Crystal & Symmetry & System & Functional & Calculated E_g (direct) [eV] & measured \\
\hline
K₂SeO & P6₃mc, #186 & - & r2SCAN+D4 & 1.358 & - \\
AuCuGa₂O₄ & P-6m2, #187 & - & PW91 & 1.459 & - \\
MgPbSSe & R3m, #160 & -1.6% biaxial strain in the (11-20) plane & HSE06@PBE & 1.583 & - \\
ordered Ga₁.₅Al₀.₅O₃ & R3, #146 & -3% biaxial strain in the (0001) plane & PBE0@PBE & 5.921 & Ga1.5Al0.5O3 (alloy, monoclinic beta, C2/m): band gap 5.15 eV (film, XPS energy loss onset) \\
LaAlSc₂O₆ & P3m1, #156 & - & DFT (PBE) & 3.180 & - \\
TiO₂ (titania) & P3₂21, #154 & +1.5% biaxial strain in the (0001) plane, other dimensions held & PBEsol0 & 5.689 & unstrained TiO2 (anatase, I41/amd): smallest direct gap 3.5 eV \\
ordered Rb₀.₅Li₀.₅TaO₃ & Pmm2, #25 & - & SCAN & 2.737 & - \\
Y₂SSe₂ & P-6m2, #187 & +2% biaxial strain in the (0001) plane & GW (G0W0@PBE) & 2.771 & - \\